Simulation summary

Compound; Symmetry; System; expt.; Theory; Calculated band gap Eg [eV]
Cu2PtCo; No. 99; -; -; HISS; 0.00
La5CS4; -; film, in (110) orientation,, thickness ≈ 13 Å, indexed as {210} in the underlying cubic cell; -; r2SCAN; 0.00
Al4CuNi2; No. 166; (11-20) surface, thickness t = 6.1 Å; -; HSE06; 0.00
NiCoZr2; No. 11; (010) surface, thickness t = 6.0 Å; -; HISS; 0.00
Pt2HfTiSe8; No. 10; -; -; HSE06+D3(BJ); 0.40
CdFe4Ta; No. 216; -; -; AM05; 0.00
TaW2Mo; F-43m; (110) surface, 11.2 Å film; -; HSE06; 0.00
BiRhO3; Pnma; (001) surface, 10.6 Å film; bulk BiRhO3 (Pnma): band gap = 1.3 eV (powder, diffuse reflectance); PBEsol; 0.24
PdAuAl4; -; (101) film, about 14 Å thick ({111} on the underlying cubic axes); -; HISS; 0.00
MnMg2I6; No. 162; -; -; LAK; 2.83
Al5Co4Ir; No. 65; -; -; HISS; 0.00
SrH2PbO2Br2; Cm; -; -; HSE06; 4.24